Calculated properties

r²SCAN predicts that Pb_Ti in Ti2Nb2C3N in R-3m, no. 166 (1 in 8) has a D(E) averaged from about 0.4 eV below to about 0.4 eV above EF of 0.358 states/eV per atom.

r²SCAN gives Cd_Al (next to 6 Pt and 6 W) in WPtAl in I-4m2, no. 119 (1 in 8) a D(E) averaged from about 0.4 eV below to about 0.4 eV above EF of 0.465 states/eV per atom.

HSEsol gives Au_Zn in Cd3ZnS3Te in P3m1, no. 156 (1 in 4) (remark: doubtful) a theoretical largest Eg near the Fermi energy of 1.071 eV, a net spin magnetisation per cell of 0.000 Bohr magnetons and a highest spin magnetic moment among all atomic sites of 0.000 Bohr magnetons.

HSE gives Br_O (site 2 of 4) in alpha-Cu3V2O8 in P-1, no. 2 (1 in 16) (remark: doubtful) a theoretical largest Eg near the Fermi energy of 1.585 eV. Measurements on undoped Cu3V2O8 (P-1) find a band gap of 2.18 eV (powder, diffuse reflectance).

GGA-PBEsol predicts that K2Pd2CoS4(1 1 0) surface in Fmmm, no. 69 (10.5 Å film) has a D(E) averaged from about 0.2 eV below to about 0.2 eV above EF of 0.519 states/eV per atom, a spin polarisation of the electronic states near the Fermi level of -92.79 % and a highest spin magnetic moment among all atomic sites of 1.401 Bohr magnetons.

GGA-PBEsol predicts that Y_Zr in rock-salt ZrN (1 in 16) has a D(E) averaged from about 0.4 eV below to about 0.4 eV above EF of 0.310 states/eV per atom.

rVV10 gives a neutral Se vacancy (site 8 of 8) in Pt5SSe8Te in P3m1 (45-atom cell) a D(E) averaged from about 0.4 eV below to about 0.4 eV above EF of 0.319 states/eV per atom.

SevenNet-l3i5 (machine-learned potential) gives Ba2SrLu4O9 in R32 an average volume per atom of 16.1 A^3/atom.

DD-RSH-CAM gives Nb_Y in A-type Y2O3 in P-3m1, no. 164 (1 in 18) a theoretical electronic gap between occupied and empty levels of 3.797 eV, a net spin magnetisation per cell of 2 Bohr magnetons and a highest spin magnetic moment among all atomic sites of 1.211 Bohr magnetons.

r2SCAN+rVV10 predicts that Au substituting for Ag in Nb6PtAg in Pm-3 (1 in 4) has a D(E) averaged from about 0.4 eV below to about 0.4 eV above EF of 1.019 states/eV per atom.

DFT-LDA gives Ge6S3Se2Te in Cm, no. 8 (remark: doubtful: it includes the strain energy of another functional's geometry) an E_f of -0.26 eV per atom.

TPSSh predicts that Zn4SnGeO8 in C2/m, no. 12 has a theoretical largest Eg near the Fermi energy of 2.228 eV and a theoretical electronic gap between occupied and empty levels of 2.228 eV.

rev-vdW-DF2 gives Y4AlFe3I4 in Cm an average bond length from Al to its 3 closest atoms of 2.415 Å and an average bond length from Fe to its 3 closest atoms of 2.255 Å.

r²SCAN predicts that CoPd2PtNi8B4 in Cm, no. 8 has an average bond length from Pt to its 13 closest atoms of 2.561 Å and an average bond length from Co to its 13 closest atoms of 2.527 Å.

SG4 gives AgNbSeS2 in Cmc21, no. 36 (remark: doubtful: it includes the strain energy of another functional's geometry) an E_f of -0.66 eV per atom.

LDA (VWN) gives VNiGe(0 0 1) surface in Pnma, no. 62 (7.0 Å film) (remark: doubtful: it includes the strain energy of another functional's geometry) a surface energy γ of 2.43 J/m2.

GGA-PBEsol gives ZrTi2GeO8(0 1 0) surface in Cmm2, no. 35 (9.9 Å film) a surface energy γ of 0.93 J/m2.

r²SCAN gives Hf2ZnSi(1 1 0) surface in P21/m, no. 11 (8.9 Å film) a WF of 4.02 eV.

HISS gives Y6AsSb5(0 1 0) surface in C2/m, no. 12 (19.3 Å film) (remark: doubtful: it includes the strain energy of another functional's geometry) a surface energy γ of 1.13 J/m2.

HSE gives Sc4Rh2AuCu(10-10) surface in R-3m, no. 166 (6.6 Å film) a theoretical Eg of 0.00 eV.

rVV10 gives Sc2Sb2Se3S3 in Pm a theoretical Eg of 0.72 eV.

r²SCAN gives Zr2Ni4ZnAl(11-20) surface in P-3m1, no. 164 (10.1 Å film) a surface energy γ of 2.07 J/m2.

BEEF-vdW gives neutral Ga_Hf (next to 10 Cu, 2 Ga and 2 Hf) in Hf2Cu3Ga in Fmmm, no. 69 (36-atom cell) a D(E) averaged from about 0.4 eV below to about 0.4 eV above EF of 0.650 states/eV per atom.

HSE predicts that the (001) surface of LaZn2In in Pmma (23.0 Å film) has a WF of 3.54 eV.

r²SCAN gives a (100)-oriented film of BaMnCoP2 (about 8 Å thick) (remark: doubtful) a theoretical Eg of 0.00 eV.

HISS+SOC gives CdHg2SeTe2(1 0 0) surface in Imm2, no. 44 (6.8 Å film) an IP of 5.61 eV.

HSE predicts that Ca2PdZn7 in P-4m2, no. 115 (remark: doubtful) has a D(E) averaged from about 0.4 eV below to about 0.4 eV above EF of 0.318 states/eV per atom.

GGA-PBEsol predicts that Ta_U in UMoB4 in Cmmm, no. 65 (1 in 4) (remark: doubtful) has a net spin magnetisation per cell of 0.000 Bohr magnetons.

r²SCAN predicts that Ni_Au in Sc3PtAu2In3 in P31m, no. 157 (1 in 6) has a ΔE_sub of 0.93 eV.

r²SCAN predicts that LaNiGa3(1 0 0) surface in I-4m2, no. 119 (4.2 Å film) has a surface energy γ of 1.14 J/m2.

r²SCAN gives Sc2Se3 in P21/m an E_f of -1.95 eV per atom.

r²SCAN gives Pt2Zn4AlSi(11-20) surface in P-6m2, no. 187 (10.4 Å film) a D(E) averaged from about 0.2 eV below to about 0.2 eV above EF of 0.238 states/eV per atom.